* MgTiAg4 [Cmmm]: HSE (remark: without LO-TO splitting) maximum zone-center phonon frequency (no LO-TO splitting) 248 cm⁻¹
* hafnium tin lead arsenide (Hf$_4$SnPbAs$_6$) [I$\bar{4}$2m], ε$_{biax}$ = +1.6% in the (100) plane: GGA-PBEsol (remark: without LO-TO splitting) maximum zone-center phonon frequency (no LO-TO splitting) 242 cm⁻¹
* ZrIrCuIn intermetallic [F$\bar{4}$3m]: BEEF-vdW (remark: without LO-TO splitting) maximum zone-center phonon frequency (no LO-TO splitting) 179 cm⁻¹
* Mg5S4Se [C2/m]: GGA-PBEsol (remark: without LO-TO splitting) maximum zone-center phonon frequency (no LO-TO splitting) 313 cm⁻¹
* KBrF$_2$ [P6$_3$/mmc], with the lattice vectors of RbBrF$_2$: DFT-LDA (remark: without LO-TO splitting) maximum zone-center phonon frequency (no LO-TO splitting) 512 cm⁻¹
* sodium potassium gold arsenide (NaKAuAs) [Ama2]: HSEsol+SOC (remark: without LO-TO splitting) maximum zone-center phonon frequency (no LO-TO splitting) 232 cm⁻¹
* C54 TiSi2 [Fddd], +2.4% uniaxial strain along [100], other dimensions held: MACE-MPA-0 (machine-learned potential) (remark: without LO-TO splitting) maximum zone-center phonon frequency (no LO-TO splitting) 347 cm⁻¹
* Zr$_3$SiSe [Cmcm], ε$_{biax}$ = +2.4% in the (001) plane: r²SCAN (remark: without LO-TO splitting) maximum zone-center phonon frequency (no LO-TO splitting) 348 cm⁻¹
* indium gallium aluminum antimonide (InGa$_2$AlSb$_4$) [I$\bar{4}$2m]: SevenNet-0 (machine-learned potential) (remark: without LO-TO splitting) maximum zone-center phonon frequency (no LO-TO splitting) 283 cm⁻¹
* BaHfSb$_2$O$_8$ [C2/m]: r²SCAN+D3(BJ)-ATM (remark: without LO-TO splitting) maximum zone-center phonon frequency (no LO-TO splitting) 860 cm⁻¹
* ScMnPt$_2$ intermetallic [I4/mmm], with the lattice vectors of TiMnPt$_2$: r²SCAN (remark: without LO-TO splitting) maximum zone-center phonon frequency (no LO-TO splitting) 304 cm⁻¹
* Li$_2$TlAsTe$_4$ [I$\bar{4}$2m]: DFT-LDA (remark: doubtful: it relaxed to a cell whose proportions differ from the given one's by over 8%; without LO-TO splitting) maximum zone-center phonon frequency (no LO-TO splitting) 361 cm⁻¹
* Cu$_2$CdSnS$_2$Te$_2$ [Fmm2]: GGA-PBEsol (remark: without LO-TO splitting) maximum zone-center phonon frequency (no LO-TO splitting) 286 cm⁻¹
* lead germanide (PbGe$_3$) [R3m]: GGA-PBEsol (remark: without LO-TO splitting) maximum zone-center phonon frequency (no LO-TO splitting) 255 cm⁻¹
* niobium vanadium nitride (NbVN$_2$) [Pmc2$_1$]: GGA-PBEsol (remark: without LO-TO splitting) maximum zone-center phonon frequency (no LO-TO splitting) 625 cm⁻¹
* K3Zn2F7 [I4/mmm]: r²SCAN (remark: without LO-TO splitting) maximum zone-center phonon frequency (no LO-TO splitting) 438 cm⁻¹
* Cu2GeS2Te [Imm2], +2% uniaxial strain along [010], other dimensions held: SevenNet-l3i5 (machine-learned potential) (remark: without LO-TO splitting) maximum zone-center phonon frequency (no LO-TO splitting) 307 cm⁻¹
* zirconium germanate [Cmmm], ε$_{biax}$ = -0.75% in the (001) plane: GGA-PBEsol (remark: without LO-TO splitting) maximum zone-center phonon frequency (no LO-TO splitting) 795 cm⁻¹; vs experiment: unstrained ZrGeO4 (I41/a): highest zone-centre phonon 802 cm⁻¹ (powder, Raman spectroscopy)
* BaAg$_2$SiSe$_4$ [I222]: GGA-PBEsol (remark: without LO-TO splitting) maximum zone-center phonon frequency (no LO-TO splitting) 406 cm⁻¹
* magnesium cadmium selenide (MgCdSe$_2$) [P4/mmm]: vdW-DF3-opt2 (remark: without LO-TO splitting) maximum zone-center phonon frequency (no LO-TO splitting) 175 cm⁻¹
* Sc$_4$InGeC$_2$ [P$\bar{6}$m2]: GGA-PBEsol (remark: without LO-TO splitting) maximum zone-center phonon frequency (no LO-TO splitting) 552 cm⁻¹
* lithium aluminum disulfide [P$\bar{4}$m2]: GGA-PBEsol (remark: without LO-TO splitting) maximum zone-center phonon frequency (no LO-TO splitting) 488 cm⁻¹
* delta′-NbN [P63/mmc], +1.5% uniaxial strain along [1-100]: HISS (remark: without LO-TO splitting) maximum zone-center phonon frequency (no LO-TO splitting) 716 cm⁻¹
* Si$_4$GeSn$_3$ [Pmm2], ε$_{biax}$ = +0.8% in the (010) plane: HSE (remark: without LO-TO splitting) maximum zone-center phonon frequency (no LO-TO splitting) 439 cm⁻¹